{"formula": "calcium copper phosphide CaCuP", "sg": "P63/mmc", "xc": "DFT-PBEsol", "remark": "doubtful: the average over energy may be far from the value at the Fermi level itself, and can even change the other way", "mean density of states in a window of roughly ±0.4 eV centred on EF [states/eV per atom]": 0.216}
{"formula": "fergusonite LaNbO4", "case": "neutral native niobium interstitial (Nb_i), 24-atom cell", "xc": "DFT-PBEsol", "calculated widest band gap in the vicinity of the Fermi level [eV]": 2.416, "calculated HOMO-LUMO energy gap ΔEHL [eV]": 0.097, "expt.": "undoped LaNbO4 (monoclinic fergusonite, C2/c): band gap 4.35 eV (powder, UV-vis diffuse reflectance)"}
{"formula": "SrBiTe2F", "case": "neutral tellurium-on-bismuth antisite (TeBi) in a sheet, 20-atom cell", "xc": "DFT-PBEsol", "remark": "doubtful: the k-mesh, or the interpolation on it, may be too coarse", "thickness excluding van der Waals radii [Å]": 12.25, "average outward movement of the atoms coordinating the defect site [Å]": -0.011, "maximum atomic displacement in the host lattice [Å]": 0.060}
{"formula": "Zn2SeTe", "sg": "P-4m2", "xc": "DFT-r2SCAN", "unit-cell edge length a [Å]": 4.173, "lattice constant c [Å]": 5.876, "D_calc [g/cm^3]": 5.474, "mean nearest-neighbor separation [Å]": 2.522, "average distance between Te and its 4 nearest neighbours [Å]": 2.615}
{"formula": "intermetallic AuCdSn2", "sg": "P-3m1", "xc": "PET-MAD-S 1.6 (machine-learned potential)", "Hill shear modulus [GPa]": 14.27, "VRH-averaged elastic modulus E [GPa]": 39.47, "C11 [GPa]": 81.62, "C12 [GPa]": 47.68, "C13 [GPa]": 41.53, "C33 [GPa]": 81.04}
{"formula": "ferroelectric LiNbO3", "sg": "R3c", "case": "(11-20) surface plane, 5.2 Å film", "xc": "DFT-PBE", "CBM depth below vacuum [eV]": 2.76, "expt.": "LiNbO3 (R3c): electron affinity 1.5 eV"}
{"formula": "yttrium scandium nitride YScN2", "case": "(110) thin film, about 10 Å thick ({100} on the underlying cubic axes), with In for the outermost Y", "xc": "DFT (LDA)", "CBM depth below vacuum [eV]": 4.27}
{"formula": "β-Ga2Se3", "sg": "Cc", "case": "(010) surface, 11.7 Å film", "xc": "PBE0@PBE", "calculated lowest direct bandgap [eV]": 2.993, "expt.": "bulk Ga2Se3 (β, Cc): band gap 1.98 eV (300 K, electrical)"}
{"formula": "strontium copper oxide SrCu2O2", "sg": "I41/amd", "case": "cobalt at the copper position (CoCu), 25% Co", "xc": "DFT-PBEsol", "calculated widest band gap in the vicinity of the Fermi level [eV]": 0.273, "calculated HOMO-LUMO energy gap ΔEHL [eV]": 0.238, "expt.": "undoped SrCu2O2 (I41/amd): band gap 3.3 eV"}
{"formula": "lanthanum bismuth antimonide La4BiSb3", "sg": "Pm-3m", "case": "neutral lanthanum-site vacancy (VLa) (next to 6 Sb), 32-atom cell", "xc": "DFT-PBE", "calculated HOMO-LUMO energy gap ΔEHL [eV]": 0.000}
{"formula": "ordered Hf0.5Ti0.5O2", "sg": "P21/m", "case": "(010) surface plane, 3.6 Å film", "xc": "DFT-PBEsol", "CBM depth below vacuum [eV]": 4.29}
{"formula": "Al2B2PN3", "sg": "Pm", "xc": "DFT-PBEsol", "formation energy per atom [eV/atom]": -0.57}
{"formula": "strontium cobalt arsenide SrCo2As2", "sg": "I4/mmm", "case": "(101) surface plane, 11.3 Å film", "xc": "RPBE", "mean density of states in a window of roughly ±0.2 eV centred on EF [states/eV per atom]": 0.786, "largest on-site spin moment [μB]": 0.000}
{"formula": "tetragonal HfO2", "case": "(100) surface plane, 10.7 Å film", "xc": "DFT-r2SCAN", "calculated band gap [eV]": 4.31, "expt.": "bulk HfO2 (monoclinic, P21/c): band gap 6.0 eV (approximate)"}
{"formula": "orthorhombic perovskite SrHfO3", "sg": "Pnma", "case": "(001) surface plane, 8.6 Å film", "xc": "DFT-r2SCAN", "CBM depth below vacuum [eV]": 1.92}
{"formula": "L10 FePt", "sg": "P4/mmm", "case": "Au substituting for Pt, under +1.6% of biaxial strain in the (001) plane, 25% Au", "xc": "DFT-r2SCAN", "mean density of states in a window of roughly ±0.4 eV centred on EF [states/eV per atom]": 0.612, "near-EF spin polarization [%]": -62.05, "net magnetic moment of the simulation cell (spin only) [μB]": 14.02, "largest on-site spin moment [μB]": 3.257}
{"formula": "InGa3AlP4As", "sg": "Cm", "xc": "PET-OMat-S+D3(BJ) (machine-learned potential)", "volume [Å3/atom]": 21.6}
{"formula": "nickel silicide NiSi2", "sg": "Fm-3m", "case": "(111) surface plane, 12.4 Å film", "xc": "DFT (LDA)", "remark": "doubtful: it includes the strain energy of another functional's geometry", "surface energy σ [J/m²]": 1.27}
{"formula": "AlHfN2F", "sg": "P-6m2", "case": "(11-20) surface plane, 11.6 Å film", "xc": "PBE0@PBE", "ionization energy [eV]": 5.15}
{"formula": "Ga3N2As", "sg": "Imm2", "xc": "DFT-PBEsol", "volume [Å3/atom]": 14.4}
{"formula": "LaH2F", "sg": "P6/mmm", "case": "oxygen at the hydrogen position (OH), 12.5% O", "xc": "PBE+D3", "remark": "doubtful", "net magnetic moment of the simulation cell (spin only) [μB]": 0.110, "largest on-site spin moment [μB]": 0.038}
{"formula": "Cd2ZnS2Se", "sg": "P3m1", "case": "(11-20) surface plane, 6.2 Å film", "xc": "DFT-PBE", "CBM depth below vacuum [eV]": 4.09}
{"formula": "ordered TaW0.5Mo0.5S4", "sg": "Pmm2", "case": "neutral tantalum-site vacancy (VTa) (site 2 of 2), 24-atom cell", "xc": "optB88-vdW", "mean density of states in a window of roughly ±0.4 eV centred on EF [states/eV per atom]": 0.526}
{"formula": "Ge2Y2Te5", "sg": "P-3m1", "case": "neutral tellurium-site vacancy (VTe) (next to 3 Y), 36-atom cell", "xc": "DFT (LDA)", "largest on-site spin moment [μB]": 0.000}